DFT results

| Compound | Space group | Theory | Formation energy [eV/atom] | measured |
|---|---|---|---|---|
| alpha-potassium bifluoride | - | r2SCAN+rVV10 | -2.46 | formation enthalpy -2.404 eV/atom (298.15 K, evaluated thermochemical table) |
| BaCoRuAs2 | I-4m2 | r2SCAN+rVV10 | -0.71 | - |
| Y2ScRu2 | I4/mmm | r²SCAN | -0.39 | - |
| La2TeI2 | R-3m | optB86b-vdW | -1.52 | - |
| iridium ditelluride | C2/m | r²SCAN | -0.34 | - |
| SrAlSi | P63/mmc | GGA-PBEsol | -0.41 | - |
| U2Co3Ge | P63/mmc | r²SCAN | -0.27 | - |
| ErPS | Pnma | r²SCAN | -1.80 | - |